First-principles data

formula; space group; experiment; functional; remark; calculated energy gap [eV]
BeGeO3; Cmcm; -; G0W0 with spin-orbit coupling; -; 5.45
Pb2Ba3Ra2Te4; R-3m; -; HSE06 with spin-orbit coupling; -; 0.37
ScMgSbO5; P-1; -; r2SCAN+rVV10; -; 4.07
Si2O3NH; R3m; -; DD-RSH-CAM; -; 9.61
Rb2KNaTc2O11P2; R3; -; HSE06; -; 3.01
Pd3Ni2; P4/nmm; -; r2SCAN; -; 0.00
ordered GeSe0.5S0.5; R3m; GeSe0.5S0.5 (alloy, Pnma): band gap 1.28 eV (optical absorption); rev-vdW-DF2; -; 0.45
InVO4; I41/amd; -; HSE06; -; 4.16
Mn2PrSrO5F; P21; -; HSE06; 4f levels left out; 0.00
Mg5SrGe3; P63/mmc; -; r2SCAN; -; 0.00
ScCsO2; Cmce; -; HSE06; -; 4.85
cubic Cu3B7O13Br; -; -; HSE06; -; 3.14